First-principles data

| Crystal | Symmetry | System | Method | Remark | Result | experimental value |
|---|---|---|---|---|---|---|
| silver copper zirconium telluride (AgCuZrTe3) | C2/m, monoclinic | - | r2SCAN+rVV10 | - | volume 27 Å³/atom | - |
| luzonite-type Ga3InP4 | - | - | r2SCAN+rVV10 | - | mass density 4.35 g/cm^3; ΔE vs. competing phases 24 meV/atom; cohesive energy per atom 3.69 eV per atom | - |
| magnesium nickel oxide (MgNi4O8) | R-3m, rhombohedral | - | r²SCAN | - | volume 10 Å³/atom | - |
| magnesium zinc telluride (MgZn3Te4) | I-42m, tetragonal | - | r²SCAN | - | r2SCAN electronic dielectric constant 7.00 | - |
| silver cadmium aluminum oxide (AgCd2AlO4) | I-42m, tetragonal | - | the study of doping limits (r2SCAN, against HSE06's band edges) | - | upper limit of the Fermi level under n-type doping, measured down from the CBM -0.61 eV; EF − EV at the p-type doping limit 1.47 eV | - |
| AsCuGeSe | Pmn21, orthorhombic | - | r²SCAN | - | enthalpy of formation -0.2 eV per atom | - |
| titanium niobium carbide (Ti5NbC5) | C2/m, monoclinic | - | r²SCAN | - | B0 235 GPa | - |
| fcc Cu(311) surface | - | - | r²SCAN | - | electron work function 4.5 eV | work function = 4.42 eV ((311) face) |
| monoclinic ErLiO2 | - | - | HSE06 | 4f levels left out | calculated minimum vertical gap between the valence and conduction bands 5.81 eV; calculated Eg (with SOC) 5.78 eV | - |
| Rb2WF6 | P-3m1 | - | r2SCAN+U | - | mass density 5.17 g/cm^3; ΔE vs. competing phases -34 meV/atom | - |
| samarium copper sulfide (SmCuS2) | P21/c, monoclinic | - | r²SCAN | 4f moments left out | net spin moment 0.0 μ_B/atom | - |
| AsNi7Si16 | Fm-3m, cubic | - | r²SCAN | - | net spin moment 0.0 μ_B/atom | - |
| sodium vanadium oxide (Na3VO4) | Pmn21, orthorhombic | - | HSE06 | - | calculated band-gap energy 5.8 eV | - |
| intermetallic Ta5Rh | C2/m, monoclinic | He at an interstitial site (He_i) | r²SCAN | - | single-atom helium binding energy in the host -4.01 eV; relaxation volume Ω_rel of an interstitial helium atom 7.3 Å^3; change in the cell's net magnetic moment due to a single helium interstitial 0.00 Bohr magnetons | - |
| strontium titanium oxide (SrTi2O5) | Pmmn, orthorhombic | - | r²SCAN | - | enthalpy of formation -3.4 eV per atom | - |
| iron selenide (FeSe2) | P1, triclinic | - | r²SCAN | - | net spin moment 0.3 μ_B/atom | - |
| Cu2BeSnS4 | I-42m | (001) surface | r²SCAN | - | E_vac − E_VBM 4.8 eV | - |
| intermetallic Mo4Cr5 | I4/mmm, tetragonal | - | r²SCAN | - | mass density 8.39 g/cm^3; ΔE vs. competing phases 121 meV/atom; cohesive energy per atom 4.32 eV per atom; DOS at the Fermi level 0.27 per eV per atom | - |
| VO(SeO3) | P21/c | - | HSE06 | - | volume 13 Å³/atom | - |
| bismuth scandium sulfide (BiSc3S6) | P21/m, monoclinic | (20-1) slab | r²SCAN | - | surface formation energy 0.5 J/m^2 | - |
| As2O6Pd | P-31m, trigonal | H at an interstitial site (H_i) | r²SCAN | - | single-atom hydrogen binding energy in the host -0.39 eV; relaxation volume Ω_rel of an interstitial hydrogen atom 8.9 Å^3; change in the cell's net magnetic moment due to a single hydrogen interstitial 0.44 Bohr magnetons | - |
| intermetallic Mg5MnRh6 | Cmmm, orthorhombic | - | r²SCAN | - | enthalpy of formation -0.5 eV per atom | - |
| Al4CN3Ti8 | P-3m1, trigonal | - | r²SCAN | - | net spin moment 0.0 μ_B/atom | - |
| layered perovskite La2Na2O10Ti3 | - | - | HSE06 | - | calculated band-gap energy 3.7 eV | band gap = 3.5 eV (powder) |
| scandium molybdenum oxide (ScMo2O6) | P42/mnm, tetragonal | without spin polarization | r²SCAN | - | enthalpy of formation -2.5 eV per atom | - |
| MoTe2 | Pmn21 | no spin | r²SCAN | - | calculated band-gap energy 0.0 eV | MoTe2 (P63/mmc): band gap = 1.0 eV (single crystal, resistivity versus temperature) |
| Bi8Te3 | R-3m | - | r²SCAN | - | net spin moment 0.0 μ_B/atom | - |
| GeHInSr | P3m1, trigonal | - | HSE06 | - | calculated minimum vertical gap between the valence and conduction bands 1.22 eV | - |
| titanium vanadium sulfide (Ti7VS24) | Cm, monoclinic | - | HSE06 | - | calculated band-gap energy 1.1 eV | - |
| hafnium iron silicide (Hf3FeSi3) | C2/m, monoclinic | (20-1) slab | BEEF-vdW, on RPBE's structures | - | ΔE_CO* (BEEF-vdW) -1.97 eV | - |
| titanium niobium oxide (Ti2NbO6) | P-31m, trigonal | compare: mixture | RPBE against the same mixture relaxed again | - | E_RPBE(compound) − E_RPBE(competing-phase mixture) 79 meV/atom | - |
| hafnium zirconium carbide (HfZr2C3) | P-3m1, trigonal | - | r2SCAN+rVV10 | - | shear elastic modulus 181 GPa; E-modulus 434 GPa | - |